{"formula": "Zr5Zn", "sg": "P-62m, hexagonal", "xc": "DFT-PBEsol", "mean atomic volume [Å3/atom]": 21}
{"formula": "Cs2YLuS4", "sg": "P-3m1, trigonal", "xc": "r2SCAN+D3(BJ)-ATM", "mean atomic volume [Å3/atom]": 28}
{"formula": "BaZnO2", "sg": "Cmcm, orthorhombic", "case": "(010) plane strained biaxially by -1%", "xc": "DFT-PBEsol", "mean atomic volume [Å3/atom]": 15, "experimental value": "unstrained BaZnO2 (P3121): volume = 16.84 Å³/atom (diffraction)"}
{"formula": "Ba3NBi", "sg": "P63/mmc", "xc": "r2SCAN+SOC", "mean atomic volume [Å3/atom]": 34}
{"formula": "CaCl4", "sg": "P-1, triclinic", "xc": "DFT-PBEsol", "mean atomic volume [Å3/atom]": 26}
{"formula": "Pb2GeSi7", "sg": "Imm2", "xc": "DFT (r2SCAN)", "mean atomic volume [Å3/atom]": 24}
{"formula": "PtAu", "sg": "Pm-3m", "xc": "hybrid DFT (HSE06)", "mean atomic volume [Å3/atom]": 16}
{"formula": "Ga4NP2Sb", "sg": "P3m1, trigonal", "case": "-1% [1-100] uniaxial strain", "xc": "DFT (r2SCAN)", "mean atomic volume [Å3/atom]": 20}
{"formula": "zinc-blende Si0.5Ge0.5", "case": "(110) plane strained biaxially by +2%", "xc": "DFT (r2SCAN)", "mean atomic volume [Å3/atom]": 22}
{"formula": "Tl3BiTe4", "sg": "I4/mmm, tetragonal", "xc": "hybrid DFT (HSE06)", "mean atomic volume [Å3/atom]": 34}
{"formula": "CdZn3Hg2S5Se", "sg": "Cm, monoclinic", "case": "(001) plane strained biaxially by +1.2%", "xc": "hybrid DFT (HSE06)", "mean atomic volume [Å3/atom]": 24}
{"formula": "3C-SiC", "sg": "F-43m", "case": "+1.5% biaxial strain in the (110) plane", "xc": "DFT (r2SCAN)", "mean atomic volume [Å3/atom]": 11, "experimental value": "unstrained SiC (F-43m): volume = 10.35 Å³/atom (diffraction)"}